Simulation summary

rock-salt LaS [Fm-3m]; HSE06 hybrid DFT; second-order elastic constant C$_{33}$ 206 GPa; second-order elastic constant C$_{44}$ 23.8 GPa; second-order elastic constant C$_{66}$ 23.8 GPa
NaCl-type LiH; HSE06 hybrid DFT; a-axis length 3.988 angstrom [experiment: a = 4.085 Å (rock salt, X-ray diffraction)]
zinc-blende InP [F-43m], on the r2SCAN+rVV10 structure; AFQMC; cohesion energy 3.39 eV atom⁻¹ [experiment: cohesive energy 155.7 kcal/mol (298 K)]
hexagonal Hg$_{3}$AsS$_{4}$Cl [No. 186]; DFT (PBE); a-axis length 7.557 angstrom; c 10.001 angstrom [experiment: a = 7.451, c = 9.003 Å (hexagonal)]
rhombohedral V$_{2}$O$_{3}$; r2SCAN+D3; sound velocity, longitudinal 8.09 km s⁻¹; transverse sound velocity 4.27 km s⁻¹; Debye temperature 662 K [experiment: longitudinal speed of sound 7.517 km/s (α-Al2O3 type (trigonal), single crystal, 273 K, Hill average, ultrasonic pulse), transverse speed of sound 4.058 km/s (α-Al2O3 type (trigonal), single crystal, 273 K, Hill average, ultrasonic pulse), Debye temperature 580 K]
delta-TaN [No. 225]; r2SCAN+rVV10; cell volume per atom 10.6 Å³ per atom [experiment: TaN (P6/mmm): volume 11.31 Å³/atom (diffraction)]
monoclinic CaV$_{2}$O$_{6}$ [No. 12], on the r2SCAN structure; HLE17; calculated energy band gap 2.83 eV
Co2SiO4 [Pnma]; revPBE+D3 (remark: D3 may have made this false); cell volume per atom 10.5 Å³ per atom [experiment: volume 10.56 Å³/atom (300 K, diffraction)]
Ti2GeC MAX phase [P63/mmc]; r2SCAN+D3; ΔE$_{f}$ -0.92 eV atom⁻¹
tetragonal MnSn$_{2}$ [No. 140]; HSE06 hybrid DFT; cell volume per atom 22.3 Å³ per atom [experiment: volume 19.94 Å³/atom (157 K, diffraction)]
α-KNO3 [Pnma]; B3LYP; calculated smallest direct gap 5.28 eV
hexagonal close-packed Lu; PBE+D3; polycrystalline shear modulus G 35.4 GPa; isotropic Young's modulus 85.9 GPa; isotropic Poisson's ratio 0.212; second-order elastic constant C$_{11}$ 98.7 GPa; second-order elastic constant C$_{12}$ 29.4 GPa; second-order elastic constant C$_{13}$ 22.3 GPa [experiment: shear modulus 27.2 GPa (hcp), Young's modulus 68.4 GPa (hcp), Poisson's ratio 0.261 (hcp), C11 86.23 GPa (hcp, single crystal, 300 K, adiabatic), C12 32 GPa (single crystal, ultrasonic), C13 28 GPa (single crystal)]
Sm-211 (BaSm$_{2}$CuO$_{5}$); PBE+D3; cell volume per atom 14.4 Å³ per atom [experiment: volume 14.42 Å³/atom (diffraction)]
cotunnite (PbCl$_{2}$) [No. 62]; r2SCAN+rVV10; calculated smallest direct gap 4.38 eV [experiment: band gap 4.88 eV (orthorhombic, 298 K)]
calomel (HgCl); B3LYP; highest Γ-point phonon frequency including LO-TO splitting 294 cm-1
orthorhombic PbFeO(BO$_{3}$) [No. 62]; LDA, Reuss's bound, as under hydrostatic pressure; bulk modulus K 119 GPa
trigonal Ce$_{2}$O$_{3}$ [No. 164]; LAK (remark: in its own antiferromagnetic order); magnetic moment 0.00 Bohr magnetons per atom
chalcopyrite AgAlS$_{2}$; HSE06+D3; a-axis length 5.669 angstrom; c 10.213 angstrom [experiment: a = 5.707, c = 10.28 Å (chalcopyrite, 298 K)]
chalcopyrite CuInSe2 [I-42d]; DFT (PBE); ΔE$_{f}$ -0.44 eV atom⁻¹ [experiment: formation enthalpy -200 kJ/mol]
orthorhombic Be$_{4}$Si$_{2}$O$_{7}$(OH)$_{2}$ [No. 36]; HSEsol; a-axis length 8.661 angstrom; lattice constant b 15.134 angstrom; c 4.540 angstrom [experiment: a = 8.713, b = 15.268, c = 4.568 Å (diffraction, on the paper's own axes)]
chalcopyrite CuAlTe$_{2}$; r2SCAN0; calculated energy band gap 3.18 eV [experiment: band gap 2.06 eV]
chalcopyrite MgSiP$_{2}$; HSE06 hybrid DFT; calculated energy band gap 1.99 eV [experiment: band gap 2.03 eV (chalcopyrite)]
diamond-cubic Ge [No. 227]; SCAN (remark: the same as without the splitting, since it has no polar mode); highest Γ-point phonon frequency including LO-TO splitting 298 cm-1 [experiment: zone-centre LO phonon 300.7 cm⁻¹ (diamond, Raman)]
rhombohedral NaInSe$_{2}$ [No. 166]; LAK; cell volume per atom 24.7 Å³ per atom [experiment: volume 23.79 Å³/atom (diffraction)]